Calculated properties

Compound & Symmetry & Case & Functional & Remark & Result & experimental value \\
\hline
ZnCdSe2 & P3m1 & (11-20) face, 6.2 Å slab & HSE06@PBE & - & electron affinity (EA) 3.62 eV & - \\
1T-TiS2 & P-3m1 & nitrogen substituting for sulfur (N_S), (0001)-oriented, in-plane biaxial strain of +1.5%, 1 of 18 sites doped & GFN1-xTB (tight binding) & doubtful: it relaxed to a cell whose proportions differ from the given one's by over 8% & N(E) within ~0.4 eV of EF 0.435 states/eV per atom & - \\
ZnCdTe2 & P3m1 & (11-20) face, 9.0 Å slab & PET-OMAD-S+D3(BJ) (machine-learned potential) & - & surface energy σ 0.46 J/m² & - \\
tetragonal VLaO4 & I4_1/amd & (100) face, 11.3 Å slab & PBE & - & electron affinity (EA) 4.10 eV & - \\
double perovskite Ba2FeMoO6 & Fm-3m & W substituting for Mo, 1 in 4 & RPBE & doubtful: it includes the strain energy of another functional's geometry & substitution energy -0.86 eV & - \\
SiGeO4 & Cmmm & - & PBEsol & - & a 6.130 Å; lattice constant b 6.064 Å; length of lattice vector c 2.782 Å; ρ_calc 5.290 g/cc; mean nearest-neighbour distance 1.808 Å; mean separation ⟨d⟩ between silicon and its 6 closest neighbors 1.798 Å & - \\
InAl2B3Sb3As3 & Cm & - & WC & doubtful: it includes the strain energy of another functional's geometry & enthalpy of formation 0.28 eV atom⁻¹ & - \\
HgZnS2 & P-4m2 & - & r2SCAN0 & doubtful: it includes the strain energy of another functional's geometry & energy of mixing ΔE_mix (reference states: ZnS and HgS, both in space group F-43m) 15.17 meV per atom & - \\
chalcostibite CuSbS2 & Pnma & - & PBE & - & average volume per atom 21.3 A^3/atom & volume 20.70 Å³/atom (diffraction) \\
rock-salt EuO & - & (001) face, 5.1 Å slab & PBE & - & work function 2.49 eV & EuO (Fm-3m): work function 2 eV \\
WMo3Te8 & P-6m2 & - & rVV10 & - & a 3.598 Å; length of lattice vector c 28.46 Å & - \\
MoWB4 & R3m & - & PET-MAD-S 1.6 (machine-learned potential) & - & average volume per atom 9.1 A^3/atom & - \\
TiCaO2Te & P3m1 & (11-20) face, 5.5 Å slab & r2SCAN & - & VBM depth below vacuum 4.51 eV & - \\
body-centered tetragonal Sn & I4/mmm & substitutional lead (Pb_Sn), doped with 12.5% lead & r2SCAN & - & N(E) within ~0.4 eV of EF 0.530 states/eV per atom & - \\
SnZrMn2O6 & R3 & antimony substituting for tin (Sb_Sn), substitution level 1/4 & PBEsol & - & a 5.358 Å; length of lattice vector c 14.31 Å; ⟨dNN⟩ (dopant site, 6-fold coordination) 2.171 Å; lattice volume change on a per-atom basis 0.510 % & - \\
Ga8Se5Te3 & - & 2D form & PBEsol & doubtful & electron affinity (EA) 3.90 eV & - \\
MnP-type NiSi & Pnma & (001) face, 8.3 Å slab & AM05 & - & theoretical band gap 0.00 eV & bulk NiSi (Pnma): band gap 0 eV (metallic, no gap) \\
Ga2SeS & R3m & 2D form, 3 ML & HSE06@PBE & doubtful & electron affinity (EA) 3.51 eV & - \\
Ge3Si3N8 & Pm & neutral germanium vacancy defect (v_Ge) (site 1 of 3), 28-atom simulation cell & LDA & doubtful & net μ_spin per cell 3.963 μB; maximum spin magnetic moment on a single atom 0.360 μB & - \\
L12 ZnPt3 & Pm-3m & (111) face, 8.9 Å slab & PBE & - & N(E) within ~0.2 eV of EF 0.951 states/eV per atom & - \\
SnSb2S2Te2 & - & neutral sulfur on the tellurium site (S_Te) (next to 3 Sb) in a sheet, -0.5% in-plane biaxial strain, 28-atom supercell & HSE06 & doubtful & VBM depth below vacuum 4.83 eV & - \\
zinc-blende AlP & F-43m & (110) face, 7.7 Å slab & HSE06 & - & electron affinity (EA) 4.17 eV & - \\
tetragonal PtS & - & (101) face, 18.3 Å slab & PET-MAD-S 1.6 (machine-learned potential) & - & surface energy σ 1.08 J/m² & - \\
LiLaTi2O6 & Pmm2 & Nb substituting for Ti, 1 in 8 & PBEsol & doubtful & net μ_spin per cell 0.449 μB; maximum spin magnetic moment on a single atom 0.044 μB & - \\
orthorhombic AgF2 & - & 2D form, 1 ML & r2SCAN+D3(BJ) & - & cleavage energy 0.69 J/m² & - \\
PtMnSb & F-43m & (110) face, 4.4 Å slab & PBEsol & doubtful: it includes the strain energy of another functional's geometry & surface energy σ 1.32 J/m² & - \\
MnKS2 & C2/c & (001) face, 4.9 Å slab & RPBE+U & - & maximum spin magnetic moment on a single atom 4.112 μB & - \\
RuWTa2 & P4/mmm & (110) face, 11.2 Å slab & r2SCAN+SOC & doubtful: it includes the strain energy of another functional's geometry & surface energy σ 3.05 J/m² & - \\
AlGaP2 & R3m & - & PBE & - & enthalpy of formation -0.52 eV atom⁻¹ & - \\
Zr3C2 & R-3c & (0001) face, 8.0 Å slab & PBEsol & - & work function 4.50 eV & - \\
SnTaS4 & P2/m & 2D form, 2 ML & PBEsol & - & N(E) within ~0.2 eV of EF 0.402 states/eV per atom & - \\
CrCl3 & - & sheet & PBEsol & - & electron affinity (EA) 4.70 eV & - \\